{"compound": "triclinic (PCl4)(Cl2)(BrCl2)", "space_group": "P1", "method": "r2SCAN+D4", "ρ_calc [g/cc]": 2.06, "formation energy with respect to competing phases [meV/atom]": 9}
{"compound": "tetragonal Mn3Fe5As4", "space_group": "P4mm", "method": "r2SCAN", "remark": "the magnetic order is undecided", "net spin moment [μB/atom]": 0.0}
{"compound": "orthorhombic CaMnO3", "space_group": "Imma", "method": "r2SCAN+U", "maximum magnetic moment on an individual atom [μ_B]": 2.52, "spontaneous magnetization [T]": 0.00, "energy by which FM order is favored over the best competing order [meV per magnetic atom]": -30, "measured": "CaMnO3 (perovskite, Pnma): ordered moment = 2.7 μB (for Mn, 97% of Mn as Mn4+)"}
{"compound": "orthorhombic Ho3Mg3Pd3H", "space_group": "Amm2", "method": "r2SCAN", "remark": "4f moments left out", "net spin moment [μB/atom]": 0.0}
{"compound": "cubic PbCr2S4", "space_group": "Fd-3m", "method": "r2SCAN", "E_f [eV/atom]": -0.8}
{"compound": "orthorhombic Lu3Cu3Ga8", "space_group": "Immm", "method": "r2SCAN", "mean atomic volume [Å³ per atom]": 17}
{"compound": "orthorhombic Tl2HfO3", "space_group": "Pnma", "method": "r2SCAN", "mean atomic volume [Å³ per atom]": 22}
{"compound": "orthorhombic ordered EuIrAs0.5P0.5", "space_group": "Pmc21", "method": "r2SCAN", "E_f [eV/atom]": -1.1}
{"compound": "tetragonal AcAuUO6", "space_group": "I-4", "method": "r2SCAN+rVV10", "mean atomic volume [Å³ per atom]": 16}
{"compound": "tetragonal Li2VSb", "space_group": "I4/mmm", "method": "PBE", "net spin moment [μB/atom]": 0.0}
{"compound": "diaspore (AlO(OH))", "space_group": "Pnma", "method": "r2SCAN", "mean atomic volume [Å³ per atom]": 7, "measured": "volume = 7.37 Å³/atom (diffraction)"}
{"compound": "orthorhombic Sc2Ni2In", "space_group": "Cmmm", "method": "r2SCAN", "E_f [eV/atom]": -0.5}